Compound	Space group	Case	Theory	Remark	Result	experiment
BAs	P63/mmc	sheet, 4 layers	rev-vdW-DF2	-	WF 5.13 eV	-
Ga5AsSb4	Cm	(010) surface, 8.5 Å film	DFT (LDA)	-	CBM depth below vacuum 4.04 eV	-
face-centered cubic aluminum	-	-	DFT (r2SCAN)	-	density of electronic states g(E) within roughly 0.4 eV on either side of the Fermi level 0.353 states/eV per atom	-
IrCuAl4	I422, No. 97	-	SevenNet-0 (machine-learned potential)	-	Voigt–Reuss–Hill shear modulus 10.93 GPa; E_Hill 31.75 GPa; C11 133.3 GPa; C12 119.2 GPa; C13 90.02 GPa; C33 129.2 GPa	-
VNbO4(110)	I41md, No. 109	4.7 Å film	DFT (PBEsol)	-	CBM depth below vacuum 5.01 eV	-
CoAu	P4/mmm, No. 123	-	TPSS	-	density of electronic states g(E) within roughly 0.4 eV on either side of the Fermi level 1.021 states/eV per atom; spin polarization near the Fermi level -71.33 %; maximum site-projected spin moment 1.858 μ_B; alloy formation energy referenced to the Fm-3m phases of gold and cobalt 255.1 meV per atom	-
GeSiN2O(010)	Cm, No. 8	4.5 Å film	hybrid DFT (HSE06)	-	computed smallest valence-to-conduction band gap at the same k-point 1.947 eV	-
Cr	Im-3m	(001) surface, 12.7 Å film	vdW-DF2	doubtful	computed band gap 0.00 eV	bulk Cr (bcc, Im-3m): band gap 0 eV (a metal, no gap)
In2AlSb3	P3m1	(11-20) surface, 9.0 Å film	HSEsol	-	CBM depth below vacuum 3.87 eV	-
Ga2Al2P3As	Cm, No. 8	-	DFT (PBE)	-	a 14.59 angstrom; b lattice parameter 3.924 angstrom; cell length c 6.795 angstrom; density 3.484 g/cm³; mean NN distance 2.395 angstrom; lattice angle β of the conventional cell 117.7 degrees	-
nickel diantimonide (NiSb2)	Pnnm, No. 58	(010) face, 9.5 Å film	DFT (LDA)	-	density of electronic states g(E) within roughly 0.2 eV on either side of the Fermi level 0.526 states/eV per atom	-
InSb	I-4m2	-	DFT (r2SCAN)	-	cell volume per atom 35.4 Å³ per atom	InSb (F-43m): volume 34.12 Å³/atom (diffraction)